DFT results

Q: What does DFT-r2SCAN give for Cd substituting for Na in CsNa2TaS4 in I-42m (1 in 8)?
A: The unit-cell parameter a is 7.247 Å, the cell length c is 8.982 Å, the mean dopant–neighbour distance over the 4 closest atoms is 2.722 Å and the ΔV_atom/V_atom is -0.493 %.

Q: What does DFT-PBEsol give for CuNi in C2/m?
A: The unit-cell parameter a is 9.103 Å, the unit-cell edge length b is 2.472 Å, the cell length c is 4.313 Å, the ρ is 9.384 g/cm³, the average distance from each atom to its closest neighbor is 2.436 Å and the conventional-cell β is 116.9 degrees.

Task: estimate the DFT-r2SCAN result for Zr2CuAs4 in P-4m2.
Answer: unit-cell parameter a 3.759 Å and cell length c 9.183 Å

Q: What does DFT-r2SCAN give for the Sn(Al) defect in AlNi4 in C2/m (1 out of 6)?
A: The unit-cell parameter a is 7.860 Å, the unit-cell edge length b is 3.584 Å, the cell length c is 5.557 Å, the mean dopant–neighbour distance over the 12 closest atoms is 2.567 Å and the ΔV_atom/V_atom is 2.013 %.

Experimentally, CdCsN3O6 (R3) has a = 7.72 Å (powder X-ray diffraction).
Q: What does DFT-HSE06 give for CdCsN3O6 in R3?
A: The unit-cell parameter a is 7.821 Å and the cell length c is 9.501 Å.

Task: estimate the DFT-r2SCAN result for the Hg(Al) defect (4-fold site) in Al5InCaBa4 in P-6m2 (1 out of 20).
Answer: unit-cell parameter a 6.057 Å, cell length c 10.90 Å, mean dopant–neighbour distance over the 4 closest atoms 2.758 Å and ΔV_atom/V_atom 0.693 %

Task: estimate the DFT-r2SCAN result for Cu3SiTe4 in I-42m.
Answer: unit-cell parameter a 5.879 Å and cell length c 11.86 Å

Q: What does DFT-r2SCAN give for SnNb4Se8 in F-43m?
A: The unit-cell parameter a is 10.65 Å.

Q: What does DFT-r2SCAN give for the Y(Ba) defect in AlInPd2Ba in Cmme (1 out of 6)?
A: The unit-cell parameter a is 6.497 Å, the unit-cell edge length b is 6.515 Å, the cell length c is 10.55 Å, the mean dopant–neighbour distance over the 17 closest atoms is 3.430 Å and the ΔV_atom/V_atom is -2.261 %.

Q: What does DFT-r2SCAN give for Ba2ZnSi3 in Fmmm?
A: The unit-cell parameter a is 8.355 Å, the unit-cell edge length b is 10.27 Å and the cell length c is 14.47 Å.

Experiment gives Pd3Fe (Pm-3m) a = 3.84 Å (L1_2 (AuCu3 type)).
Task: estimate the DFT-r2SCAN result for L12 Pd3Fe.
Answer: unit-cell parameter a 3.860 Å

Task: estimate the DFT-HSE06 result for NbCa2N3 in C2/c.
Answer: unit-cell parameter a 10.34 Å, unit-cell edge length b 6.726 Å, cell length c 5.930 Å, ρ 3.885 g/cm³, average distance from each atom to its closest neighbor 2.092 Å and conventional-cell β 116.9 degrees

Q: What does DFT-r2SCAN give for Zn5Zr4Ca in P4/mmm?
A: The unit-cell parameter a is 3.382 Å, the cell length c is 16.86 Å, the ρ is 6.302 g/cm³, the average distance from each atom to its closest neighbor is 2.887 Å and the minimum atomic pair distance r_min is 2.822 Å.

Task: estimate the DFT-r2SCAN result for the Ge(Pd) defect in kotulskite (PdTe) in P6_3/mmc (1 out of 16).
Answer: unit-cell parameter a 4.198 Å, cell length c 5.766 Å, mean dopant–neighbour distance over the 8 closest atoms 2.908 Å and ΔV_atom/V_atom 1.287 %

Q: What does DFT-r2SCAN give for Cd substituting for Mn in Ca2MnSbO6 in P21/m (1 in 4) (remark: not the ground state)?
A: The unit-cell parameter a is 5.447 Å, the unit-cell edge length b is 7.762 Å, the cell length c is 5.615 Å, the mean dopant–neighbour distance over the 4 closest atoms is 2.204 Å and the ΔV_atom/V_atom is 1.061 %.

Q: What does DFT-r2SCAN give for the Sc(Hf) defect in PtHfSr in P4/nmm (1 out of 8)?
A: The unit-cell parameter a is 4.681 Å, the cell length c is 7.429 Å, the mean dopant–neighbour distance over the 4 closest atoms is 2.721 Å and the ΔV_atom/V_atom is -0.051 %.

Task: estimate the DFT-PBEsol result for FeNi3B2 in C2.
Answer: unit-cell parameter a 6.490 Å, unit-cell edge length b 4.935 Å, cell length c 6.500 Å and conventional-cell β 99.32 degrees

Task: estimate the r²SCAN+rVV10 result for the P(O) defect (site 1 of 5) in CoC14N2H18O5 in Pm (1 out of 5).
Answer: unit-cell parameter a 6.544 Å, unit-cell edge length b 7.210 Å, cell length c 10.75 Å, mean nearest-neighbor distance dNN of the dopant site 1.725 Å and ΔV_atom/V_atom 12.07 %

Task: estimate the DFT-r2SCAN result for W2CuSrO8 in P-1.
Answer: unit-cell parameter a 4.851 Å, unit-cell edge length b 5.907 Å and cell length c 6.540 Å

Task: estimate the DFT-r2SCAN result for Au4PdCa5 in P4/mmm.
Answer: unit-cell parameter a 3.581 Å, cell length c 17.94 Å, ρ 7.900 g/cm³, average distance from each atom to its closest neighbor 3.095 Å and minimum atomic pair distance r_min 3.054 Å

Task: estimate the DFT-r2SCAN result for Cu substituting for Ni (site 2 of 2) in TiCoNi6 in P4/mmm (1 in 24).
Answer: unit-cell parameter a 5.010 Å, cell length c 3.535 Å, mean dopant–neighbour distance over the 12 closest atoms 2.516 Å and ΔV_atom/V_atom 0.317 %

Task: estimate the DFT-r2SCAN result for AlFe2Hf in P4/mmm.
Answer: unit-cell parameter a 4.198 Å and cell length c 3.050 Å

Task: estimate the DFT-PBEsol result for Fe5Ni6Cu in Cmmm.
Answer: unit-cell parameter a 3.507 Å, unit-cell edge length b 10.56 Å and cell length c 6.997 Å

Q: What does r²SCAN+D3(BJ) give for the Bi(Zr) defect (next to 6 Te) in Zr3Se2Te4 in P-3m1 (1 out of 12)?
A: The unit-cell parameter a is 3.943 Å, the cell length c is 19.76 Å, the mean dopant–neighbour distance over the 6 closest atoms is 3.034 Å and the ΔV_atom/V_atom is 1.992 %.